Task: estimate the GGA-PBE result for ordered Ga$_{1.5}$Al$_{0.5}$S$_{3}$ [Cm].
Answer: unit cell dimension a 15.59 Å, unit-cell parameter b 3.672 Å, c 7.093 Å, density 3.597 g/cc, mean nearest-neighbour (NN) spacing 2.340 Å and lattice angle β of the conventional cell 103.0 deg

Q: What does r²SCAN give for an Al-on-Sn substitution (Al$_\text{Sn}$) in hexagonal Mn$_{3}$Sn [P6$_{3}$/mmc] (on 1 of 6 sublattice sites)?
A: The unit cell dimension a is 5.722 Å, the c is 4.581 Å, the average bond length at the dopant site (12 nearest neighbors) is 2.796 Å and the relative variation of the volume per atom is -2.236 %.

Q: What does r²SCAN give for a neutral Se vacancy (site 2 of 3) in Mg3Zn3Se5O [R3] (24-atom cell) (remark: doubtful)?
A: The calculated widest band gap in the vicinity of the Fermi level is 2.196 eV.

Q: What does HSEsol give for hexagonal lithium peroxide?
A: The calculated widest band gap in the vicinity of the Fermi level is 4.156 eV and the calculated occupied-unoccupied gap is 4.156 eV.
In experiments on it, the optical gap is 3.0 eV (powder, 295 K, UV/Vis diffuse reflectance).

Q: What does DFT-LDA give for C1 Si7 [Amm2]?
A: The near-Fermi-level density of states (DOS, window half-width ≈ 0.4 eV) is 0.132 states/eV per atom.

Task: estimate the rev-vdW-DF2 result for the (110) surface of CsYHgSe3 [Cmcm] (8.1 Å film).
Answer: calculated band gap 2.07 eV
Experiment gives bulk CsYHgSe3 (orthorhombic, Cmcm) a band gap of 2.54 eV (single crystal, (001) face, measured on (001) crystal face).

Task: estimate the PBEsol+D3(BJ) result for a Cl-on-O substitution (Cl$_\text{O}$) (4-fold site) in Na2 O3 Zn2 [P4$_{3}$2$_{1}$2] (on 1 of 12 sublattice sites) (remark: doubtful: it includes the strain energy of another functional's geometry).
Answer: substitution energy 2.09 eV

Task: estimate the GGA-PBEsol result for Ti4NbRu5 [P4/m].
Answer: unit cell dimension a 6.852 Å and c 3.068 Å

Q: What does GGA-PBE give for a neutral Ti vacancy (site 1 of 2) in HfZrTi2N4 [I-4m2] (32-atom cell, from the pure elements)?
A: The E$_{f}$ is 2.40 eV.

Q: What does PET-MAD-S 1.6 (machine-learned potential) give for Au1 Cu1 Sn2 [R3]?
A: The modulus of rigidity (Hill average) is 24.03 GPa, the E$_{Hill}$ is 65.72 GPa, the C$_{11}$ is 110.2 GPa, the C$_{12}$ is 80.45 GPa, the C$_{13}$ is 53.23 GPa and the C$_{33}$ is 150.8 GPa.

Q: What does HSE give for Ga3 In1 P2 Sb2 [Cm]?
A: The calculated band gap is 0.93 eV.

Task: estimate the GGA-PBE result for the (100) surface of CoPdSi2 [P21] (13.9 Å film).
Answer: near-Fermi-level density of states (DOS, window half-width ≈ 0.2 eV) 0.493 states/eV per atom